At the LDA level, CaCl2-type CaBr2 (Pnnm, no. 58) shows a hole mass (harmonic mean over directions) of 0.803 m_e.
According to r2SCAN, ordered Sn1.5Ge1.5N4 (R-3m, no. 166) has a hole mass (harmonic mean over directions) of 0.697 m_e.
According to rev-vdW-DF2, alpha-GeS (-1% equibiaxial strain in (100)) has a hole mass (harmonic mean over directions) of 0.457 m_e, an energy relative to the unstrained cell of 1.623 meV/atom and a mean in-plane stress, positive in tension of -1.114 GPa. When unstrained GeS (orthorhombic layered, Pnma) is measured, the hole mass is 1.59 m_e (along b, 77 K, ARPES).
At the PBEsol level, Sc2YAlO6 (R3, no. 146) (remark: doubtful) shows a hole mass (harmonic mean over directions) of 1.843 m_e.